Calculated properties

PET-OMAD-S (machine-learned potential) predicts that CaMg2Sb2 in No. 164 (at 2 gigapascals) has a volume per atom of 26 A^3/atom. In experiments on CaMg2Sb2 (P-3m1) at ambient pressure, the volume is 28.51 Å³/atom (diffraction).
OFR2 gives ScInAl2N4 in No. 10 a volume per atom of 10 A^3/atom.
r2SCAN+D3(BJ)+SOC gives RbCsY2Se4 in No. 187 a volume per atom of 31 A^3/atom.
DFT-HSE06 predicts that AlB3PNAs2 in Cm has a volume per atom of 13 A^3/atom.